Formula & Space group & System & Theory & Mean atomic volume [Å^3/atom] & observed \\
\hline
MoS$_4$Sn & P-6m2 & -0.75% biaxial strain parallel to (0001) & DFT-LDA & 18.5 & - \\
Cd$_4$SSe$_3$ & Pm-3m & - & DFT-LDA & 21.3 & - \\
Ba$_3$FNiO$_4$ & I4/mcm & - & PBE+U & 17.2 & - \\
CeOSe & F-43m & - & DFT (PBE) & 21.1 & - \\
In2GaAlAs4 & R3m & -1.5% uniaxial strain along [0001] & PBEsol+D3 & 25.1 & - \\
rock-salt lithium fluoride & - & P = 10 GPa & MACE-MPA-0 (machine-learned potential) & 7.6 & LiF (Fm-3m) at ambient pressure: volume = 8.17 Å³/atom (diffraction) \\
Ti8CN3 & P2/m & +3% uniaxial strain along [010] & PET-MAD-S 1.6 (machine-learned potential) & 12.7 & - \\
Ag$_2$GaInSe$_4$ & Ama2 & - & MACE-MPA-0 (machine-learned potential) & 27.7 & - \\
CdMgTe$_4$Zn$_2$ & P3m1 & - & DFT (PBE) & 32.5 & - \\
In2Te5 & I4/m & - & CHGNet 0.3.0 (machine-learned potential) & 36.9 & In2Te5 (C2/c): volume = 35.19 Å³/atom (diffraction) \\
Li2GeMoS6 & R-3 & - & DFT (PBEsol) & 17.2 & - \\
BrCl$_2$CsPb perovskite & P4/mmm & - & PET-OMAD-S+D3(BJ) (machine-learned potential) & 35.7 & - \\
Cs2NaInCl6 & Fm-3m & - & CHGNet 0.3.0+D3(BJ) (machine-learned potential) & 29.6 & - \\
zinc telluride (ZnTe) & P6$_4$22 & - & DFT (PBE) & 26.6 & ZnTe (F-43m): volume = 28.22 Å³/atom (diffraction) \\
CO$_2$Ti$_2$ & I4/mmm & P = 6 GPa & r2SCAN+D3(BJ) & 11.5 & - \\
AgBi2 & R-3m & - & AM05 & 26.3 & - \\
AsKSn & P6$_3$/mmc & - & DFT (PBEsol) & 32.7 & AsKSn (P63mc): volume = 31.21 Å³/atom (diffraction) \\
CoNi$_2$Si$_6$ & I4/mmm & - & DFT (PBE) & 13.1 & - \\
Al$_2$CdO$_6$Sn & P-3m1 & - & MACE-MPA-0+D3(BJ) (machine-learned potential) & 11.6 & - \\
NiPt$_3$Si$_4$ & Pm & +2% biaxial strain parallel to (001) & DFT (PBE) & 14.9 & - \\
SnPb4SSe4 & I4mm & -1% uniaxial strain along [100] & rev-vdW-DF2 & 28.3 & - \\
Ba$_2$O$_6$PbSn & P4/mmm & - & DFT (PBE) & 15.6 & - \\
CoLa$_4$O$_7$ & C2/m & - & PBE+U & 15.5 & - \\
Ba3WS6 & Fm-3m & at 3 GPa & DFT (PBE) & 28.2 & - \\
Co$_3$Fe$_3$Ni$_5$Pt & Pm & uniaxial strain ε = +1.2% along [001] & EAM (force field) & 11.3 & - \\
CdTe$_2$Zn & P-4m2 & - & DFT (PBEsol) & 31.0 & - \\
AgMn$_4$O$_8$ & R-3m & uniaxial strain ε = +0.8% along [11-20] & MACE-MPA-0 (machine-learned potential) & 13.6 & - \\
wurtzite cadmium(II) telluride & P6$_3$mc & P = 0.5 GPa & DFT (PBEsol) & 34.0 & CdTe (F-43m) at ambient pressure: volume = 34.01 Å³/atom (diffraction) \\
CaIrSi3 & I4mm & - & MACE-MPA-0 (machine-learned potential) & 17.5 & - \\
Al$_2$Cs$_2$O$_3$S & R-3m & - & MACE-MPA-0 (machine-learned potential) & 20.9 & - \\
ZnGeN2 & R-3m & - & vdW-DF2 & 10.8 & ZnGeN2 (Pna21): volume = 11.40 Å³/atom (diffraction) \\
Hf$_2$N$_5$Ti$_3$ & R-3m & +2% biaxial strain parallel to (0001) & PET-OMat-S (machine-learned potential) & 10.7 & - \\